Calculated properties

low-temperature Mn₄Al₁₁ by r2SCAN (remark: doubtful: the moment doesn't fit the electron count, so bands are partly filled on this k-mesh) => largest spin moment on one atom 2.668 μB
Zr₂S₃Se (P3m1), Va_Se⁰, 24-atom host supercell by PBE+D3(BJ) (remark: doubtful: the moment doesn't fit the electron count, so bands are partly filled on this k-mesh) => net spin moment of the cell 1.751 μB, largest spin moment on one atom 0.219 μB
RuCuAl₄ (P4/mmm) by PBEsol => density of states within about 0.2 eV of the Fermi level 0.482 states/eV per atom
BaSrSnTiO₆ (Pmm2) by LAK (remark: doubtful: it includes the strain energy of another functional's geometry) => energy of mixing from Ba2SnTiO6 and Sr2SnTiO6 in the P4mm structure 5.206 meV/atom
BiSb₃Se₂Te₄ (Cm), two-dimensional structure, 2L by PBE0@PBE (remark: doubtful) => ionization potential 5.17 eV
BFN (P4/mmm), Cuᵢ⁰, 30-atom host supercell by HSEsol (remark: not the ground state) => net spin moment of the cell 14.24 μB, largest spin moment on one atom 3.939 μB
2H-silicon carbide(112̄0) surface (P6₃mc), hydrogen-terminated film, 6.2 Å thick by PBE+D3 => electron affinity 1.90 eV
hafnium titanate (Pmn2₁), Va_Hf⁰, 24-atom cell, chemical potentials of the pure elements by PBEsol (remark: doubtful: it includes the strain energy of another functional's geometry) => formation energy 16.98 eV
IrRh₂Al₃ (Cmmm), Cᵢ⁰, 24-atom host supercell by LDA (remark: doubtful) => density of states within about 0.4 eV of the Fermi level 0.386 states/eV per atom
InAlP₂, thin film exposing the (112̄0) face, parent-cubic {110} orientation, thickness of about 8 Å, with replacement of the outermost phosphorus by antimony by PBE => electron affinity 3.78 eV
ScInN₂ (C2/m), O_N (next to 2 In and 4 Sc), site fraction 1/16 by PBEsol => lattice constant a 10.69 Å, lattice constant b 3.227 Å, lattice constant c 5.584 Å, mean distance from the doped site to its 6 nearest neighbours 2.327 Å, change in volume per atom 0.119 %
Ta₂WMo₂(010) surface (Cm), t_film = 6.8 Å by PET-OMat-S (machine-learned potential) => surface energy 2.76 J/m2
InAlSb2 (R3m), (11-20) surface, 6.7 Å film by MS2 => electron affinity 4.75 eV
Ge2SSe, neutral S-on-Se antisite in a sheet, 36-atom cell by LDA => electron affinity 3.55 eV
molybdenum mononitride (P6₃/mmc) by r2SCAN => volume 10.0 Å³/atom [experimental value: MoN (P63mc): volume = 10.01 Å³/atom (diffraction)]
RbKSn₈P₆O₂₄ (R3) by r2SCAN => volume 17.4 Å³/atom
Pb6S3SeTe2 (C2/m), (100) surface, 19.8 Å film by PBE => electron affinity 4.04 eV
AlGa₅As₄Sb₂ (P1) by PBE => shear modulus (Hill average) 35.32 GPa, Young's modulus (Hill average) 87.15 GPa, highest zone-centre vibration of the computed cell 331.7 cm⁻¹, energy of mixing from Al3As2Sb and Ga3As2Sb in the Imm2 structure 0.343 meV/atom, Poisson's ratio (Hill average) 0.234, Vickers hardness (empirical estimate) 5.334 GPa
clinoenstatite-type magnesium metagermanate(001) surface, t_film = 5.1 Å by MACE-MPA-0 (machine-learned potential) => surface energy 1.08 J/m2
AuZnGa, thin film exposing the (101̄0) face, with a thickness of about 12 Å, orientation given in the ordered crystal's own axes by PBEsol => work function 4.67 eV
tetragonal PTO (P4mm) by r2SCAN => calculated band gap 2.15 eV
tetragonal germania(100) surface, t_film = 6.7 Å by LDA => electron affinity 6.14 eV
TiMoS2Se2 (P3m1), neutral S vacancy (next to 3 Ti), 24-atom cell by GFN1-xTB (tight binding) => density of states within about 0.4 eV of the Fermi level 0.685 states/eV per atom
Cd₄Te₃S (P4̄3m) by PET-OMAD-S+D3(BJ) (machine-learned potential) => volume 30.5 Å³/atom